Calculated properties

- CsScF4 (I-4m2), (100)-oriented surface, 4.1 Å film: DFT-PBEsol electron affinity 1.68 eV
- α-lead dioxide (Pbcn), (100) facet, 10.1 Å film: DFT-PBEsol calculated band gap 0.19 eV [lab value: bulk PbO2 (β, P42/mnm): optical gap 1.7 eV]
- tetragonal ordered Al$_{0.5}$Ga$_{0.5}$Sb (P$\bar{4}$m2): PBE0 (remark: doubtful: it includes the strain energy of another functional's geometry) energy of mixing from GaSb and AlSb in the F-43m structure 1.381 meV/atom
- hexagonal CdZn$_5$ (P$\bar{6}$m2), neutral Zn vacancy defect (site 2 of 3), 24-atom cell, Cd-rich: DFT-r2SCAN formation energy 0.21 eV
- orthorhombic AlGa$_2$N$_3$ (Fmm2): r²SCAN+rVV10 volume 12.4 Å³/atom
- ScGe2SbTe5 (P3m1), Zr substituting for Sc, 1 in 4: rev-vdW-DF2 lattice constant a 4.198 Å, lattice constant c 17.17 Å, mean distance from the doped site to its 6 nearest neighbours 2.946 Å, change in volume per atom -0.107 %
- Mg3Cu5 (Amm2), (010) surface, 17.9 Å film: DFT-PBEsol (remark: doubtful: the k-mesh, or the interpolation on it, may be too coarse) density of states within about 0.2 eV of the Fermi level 0.347 states/eV per atom
- orthorhombic CdZn$_3$S$_2$O$_2$ (Amm2): r²SCAN+D3(BJ) hole mass (harmonic mean over directions) 0.467 m_e, highest zone-centre vibration of the computed cell 535.7 cm⁻¹, energy of mixing from CdZn3O4 and CdZn3S4 in the Amm2 structure 5.291 meV/atom
- Al3PAs2 (Cm): DFT-PBE calculated band gap 1.44 eV
- orthorhombic ordered TaAs$_{0.5}$P$_{0.5}$ (Imm2), (010) facet, 6.7 Å film: DFT (LDA) mean distance to the nearest neighbour 2.482 Å, distance between the film's outermost nuclei 5.553 Å, shortest distance between two atoms 2.448 Å
- rocksalt hafnium carbide (Fm$\bar{3}$m), O replacing C, 1 in 16: DFT-PBE lattice constant a 4.648 Å, mean distance from the doped site to its 6 nearest neighbours 2.377 Å, change in volume per atom -0.251 %
- Cu2Sb-type manganese aluminum germanide, (100) facet, 3.8 Å film: optB86b-vdW density of states within about 0.2 eV of the Fermi level 0.821 states/eV per atom, spin polarisation near the Fermi level -34.65 %, largest spin moment on one atom 2.800 μB
- MoCo, (101)-oriented slab, about 8 Å thick ({111} on the underlying cubic axes), with Ni for the outermost Co: DFT-PBEsol work function 4.96 eV
- orthorhombic IrCu$_2$Al$_3$ (Cmmm), (010) facet, 6.3 Å film: DFT-PBEsol surface energy 1.40 J/m2
- Sn3CuO4 (P4mm), Ga substituting for Cu, 1 in 4: SevenNet-l3i5 (machine-learned potential) (remark: doubtful: it includes the strain energy of another functional's geometry) substitution energy -1.48 eV
- orthorhombic LiLa$_4$AuO$_8$ (Cmmm): DFT-PBEsol lattice constant a 5.707 Å, lattice constant b 12.35 Å, lattice constant c 5.707 Å [lab value: a = 5.762, b = 12.466, c = 5.768 Å (diffraction, on the paper's own axes)]
- orthorhombic Mo$_2$Re (Fmmm), (001) facet, 13.2 Å film: DFT-PBEsol mean distance to the nearest neighbour 2.645 Å, distance between the film's outermost nuclei 10.87 Å, shortest distance between two atoms 2.620 Å
- HfZr2TiSe8 (P2/m), sheet, 1 layer: DFT (LDA) ionization potential 5.78 eV
- rhombohedral NbSSe (R3m), P replacing S, 25% P: DFT-r2SCAN density of states within about 0.4 eV of the Fermi level 0.557 states/eV per atom
- trigonal SnSi$_5$C$_6$ (P3m1), P replacing Si (site 5 of 5), 1 in 15: DFT-PBE lattice constant a 3.174 Å, lattice constant c 15.65 Å, mean distance from the doped site to its 4 nearest neighbours 1.852 Å, change in volume per atom -0.345 %
- technetium, (0001)-oriented slab, about 9 Å thick: DFT-PBE work function 4.65 eV
- wurtzite ZnS (P63mc), P substituting for S, 12.5% P: DFT-HSE06 (remark: doubtful: the moment doesn't fit the electron count, so bands are partly filled on this k-mesh) calculated widest gap near the Fermi level 2.364 eV, calculated gap between filled and empty levels 0.000 eV, net spin moment of the cell 0.850 μB, largest spin moment on one atom 0.232 μB [lab value: undoped ZnS (2H, P63mc): band gap 3.91 eV (2 K, gap at Gamma)]
- trigonal NbWS$_3$Te (P3m1), neutral S vacancy defect (site 2 of 3), 24-atom cell, from the pure elements: PBE+D3(BJ) formation energy 2.80 eV
- tetragonal Mn$_2$CoNi (P4/mmm), (110) facet, 6.1 Å film: DFT-PBEsol surface energy 2.45 J/m2
- wurtzite beryllium oxide (P6$_3$mc), (11$\bar{2}$0) facet, 5.4 Å film: SCAN electron affinity 1.11 eV [lab value: BeO (P63mc): electron affinity 1.5 eV]
- HfZrS2Te2 (Pm): PBE+D3(BJ) lattice constant a 6.227 Å, lattice constant b 3.742 Å, lattice constant c 6.492 Å, density 6.464 g/cm³, mean distance to the nearest neighbour 2.647 Å, β of the conventional cell 90.05 °
- orthorhombic IrWO$_5$ (Amm2), Mo replacing W, 1 in 4: revPBE (remark: doubtful: it includes the strain energy of another functional's geometry) substitution energy 0.53 eV
- orthorhombic cadmium stannate (Pbam), (010) facet, 15.2 Å film: PBE+D3 (remark: doubtful: it includes the strain energy of another functional's geometry) surface energy 1.12 J/m2
- orthorhombic Al$_3$As$_2$Sb (Imm2), (100) facet, 6.2 Å film: PBEsol+D3(BJ) (remark: doubtful: it includes the strain energy of another functional's geometry) surface energy 1.05 J/m2
- boron nitride, Zn replacing B in a sheet, under +1.6% of biaxial strain in its plane, 1 in 16: DFT-PBEsol calculated widest gap near the Fermi level 3.645 eV, calculated gap between filled and empty levels 0.000 eV
- B1 potassium fluoride, (110) facet, 3.8 Å film: HSE06@PBE electron affinity 0.83 eV
- monoclinic NbMoS$_4$ (Cm): r²SCAN+D3(BJ) (remark: doubtful) density of states within about 0.4 eV of the Fermi level 0.409 states/eV per atom